Computed values

Task: estimate the optB88-vdW result for chalcopyrite FeAgSe₂ (I4̄2d, #122).
Answer: lattice constant a 5.919 Å and lattice constant c 10.935 Å

Experiment gives Bi2Mg3 (P-3m1) a = 4.675, c = 7.416 Å (α (low-temperature), La2O3 type).
Q: What does r2SCAN give for trigonal Bi₂Mg₃?
A: The lattice constant a is 4.657 Å and the lattice constant c is 7.397 Å.

Experimentally, YN (Fm-3m) has a = 4.877 Å (NaCl type, 296 K).
Q: What does BLYP give for B1 YN?
A: The lattice constant a is 4.955 Å.

Experimentally, Cr2Ba3O8 (R-3m) has a = 5.73, c = 21.368 Å (hexagonal (rhombohedral) high-temperature phase, 200 K, hexagonal setting, neutron powder diffraction).
Q: What does r²SCAN+D4 give for Cr₂Ba₃O₈ (R3̄m, #166)?
A: The lattice constant a is 5.725 Å and the lattice constant c is 21.338 Å.

Measurements on La2O3 (Ia-3) find a = 11.327 Å (cubic).
Q: What does r2SCAN give for cubic La₂O₃?
A: The lattice constant a is 11.406 Å.

Experiment gives Be (P63/mmc) a = 2.286, c = 3.583 Å (hcp, 291 K).
Task: estimate the BLYP result for Be (P6₃/mmc, #194).
Answer: lattice constant a 2.268 Å and lattice constant c 3.558 Å

As measured, TiSrO3 (Pm-3m) has a = 3.905 Å (perovskite, 298 K, cubic or pseudocubic cell).
Q: What does HSEsol give for cubic TiSrO₃ (Pm3̄m, #221)?
A: The lattice constant a is 3.864 Å.

Experiment gives NbZnLiO4 (P4322) a = 6.082, c = 8.403 Å (spinel).
Q: What does r²SCANh give for tetragonal spinel NbZnLiO₄?
A: The lattice constant a is 6.063 Å and the lattice constant c is 8.343 Å.

Experimentally, NdTe2 (P4/nmm) has a = 4.413, c = 9.026 Å (diffraction).
Q: What does r²SCAN+rVV10 give for NdTe₂ (P4/nmm, #129)?
A: The lattice constant a is 4.498 Å and the lattice constant c is 9.087 Å.

Measurements on TbFeO3 (Pnma) find a = 5.33, b = 5.6, c = 7.65 Å (orthorhombic perovskite, single crystal, 300 K, Pbnm setting, x-ray diffraction, on the paper's own axes).
Q: What does r²SCAN+D4 give for TbFeO3 (Pnma)?
A: The lattice constant a is 5.599 Å, the lattice constant b is 7.592 Å and the lattice constant c is 5.270 Å.

Experimentally, SnO (P4/nmm) has a = 3.799, c = 4.841 Å (diffraction).
Task: estimate the r²SCAN+D4 result for tetragonal SnO.
Answer: lattice constant a 3.799 Å and lattice constant c 4.813 Å

Measurements on BeO (P63mc) find a = 2.7, c = 4.39 Å (hexagonal).
Q: What does revTPSS give for wurtzite BeO?
A: The lattice constant a is 2.705 Å and the lattice constant c is 4.395 Å.

Experiment gives YbSe (Fm-3m) a = 5.932 Å (diffraction).
Task: estimate the r²SCAN+rVV10 result for rock-salt YbSe (Fm-3m).
Answer: lattice constant a 5.783 Å

Measurements on Al2Fe3Si4 (Cmcm) find a = 3.669, b = 12.385, c = 10.147 Å (293 K, diffraction, on the paper's own axes).
Task: estimate the revPBE result for Al₂Fe₃Si₄ (Cmcm, #63).
Answer: lattice constant a 3.671 Å, lattice constant b 12.273 Å and lattice constant c 10.122 Å

Measurements on LaCuOTe (P4/nmm) find a = 4.178 Å (single crystal, 153 K, single-crystal X-ray diffraction).
Q: What does revTPSS give for LaCuOTe (P4/nmm)?
A: The lattice constant a is 4.160 Å and the lattice constant c is 9.174 Å.

Experiment gives Tc (P63/mmc) a = 2.741, c = 4.397 Å (hcp).
Task: estimate the revTPSS result for hcp Tc (P6₃/mmc, #194).
Answer: lattice constant a 2.726 Å and lattice constant c 4.373 Å